First-principles data

Formula; Space group; Case; Theory; Remark; Result; observed
tetragonal ScFeCo2C; P4/mmm; neutral V_Co center, 30-atom host supercell, chemical potentials taken from the elemental phases; DFT (r2SCAN); doubtful; formation energy 0.7 eV; -
tetragonal ZrNbCu2Si4; P4mm; Ti_Zr center, 1 in every 4 substituted; HISS; -; density of states within about 0.4 eV of the Fermi level 0.153 states/eV per atom; -
tetragonal Ta10Ge5Si; I422; -; DFT-PBEsol; -; "elastic constant C33 345.2 GPa; elastic constant C44 123.6 GPa; Poisson's ratio (Hill average) 0.261"; -
zinc-blende ZnPo(110); -; t_film = 6.7 Å; HISS; -; ionization energy 5.5 eV; -
post-perovskite MgGeO3; -; -; hybrid DFT (HSE06); -; "calculated widest gap near the Fermi level 4.803 eV; calculated gap between filled and empty levels 4.803 eV"; MgGeO3 (Pbca): optical gap 5.68 eV (polycrystal, 295 K, diffuse reflectance)
RuRh2Al3; P4/mmm; neutral Al vacancy (14-fold site), 24-atom cell, from the pure elements; hybrid DFT (HSE06); doubtful: it includes the strain energy of another functional's geometry; formation energy 5.0 eV; -
LaPdGeN; P4/nmm; C substituting for N, 1 in 8; r²SCAN+rVV10; -; substitution energy 2.2 eV; -
monoclinic ScAlNb2O8; Cm; neutral Al_Nb center (5-fold site), 36-atom host supercell, chemical potentials taken from the elemental phases; hybrid DFT (HSE06); doubtful; formation energy 5.1 eV; -
monoclinic Al2AsSb; C2/m; Se_Sb center, 1 in every 18 substituted; DFT (LDA); -; density of states within about 0.4 eV of the Fermi level 0.369 states/eV per atom; -
cubic Mo3Al2C; P4_132; Zn_Al center, 1 in every 16 substituted; hybrid DFT (HSE06); doubtful: the cells may differ in a second way, such as a distortion that only some of them made, so their differences needn't come from the stated change; density of states within about 0.4 eV of the Fermi level 0.450 states/eV per atom; -
tetragonal Mg3ScPt12; P4/mmm; neutral V_Pt center (site 3 of 5), 32-atom host supercell, chemical potentials taken from the elemental phases; DFT (r2SCAN); -; formation energy 1.9 eV; -
trigonal Ba2Pt3Zn6; P31m; neutral V_Zn center (8-fold site), 33-atom host supercell, chemical potentials taken from the elemental phases; PET-OMAD-S (machine-learned potential); -; formation energy 0.8 eV; -
tetragonal Ba4SnP; P4/mmm; neutral V_P center, supercell size: 24 atoms; DFT (r2SCAN); -; "mean outward shift of the defect site's first shell of neighbours 0.140 Å; largest shift of a host atom 0.142 Å"; -
rhombohedral CdCN2(10-10); R-3m; t_film = 6.1 Å; DFT-PBEsol; -; calculated smallest direct gap 0.589 eV; -
tetragonal Pt5SnP; P4/mmm; neutral V_Pt center (11-fold site), supercell size: 28 atoms; hybrid DFT (HSE06); -; density of states within about 0.4 eV of the Fermi level 0.281 states/eV per atom; -
orthorhombic SnPtO4(100); Cmmm; t_film = 16.3 Å; DFT (LDA); -; work function 7.2 eV; -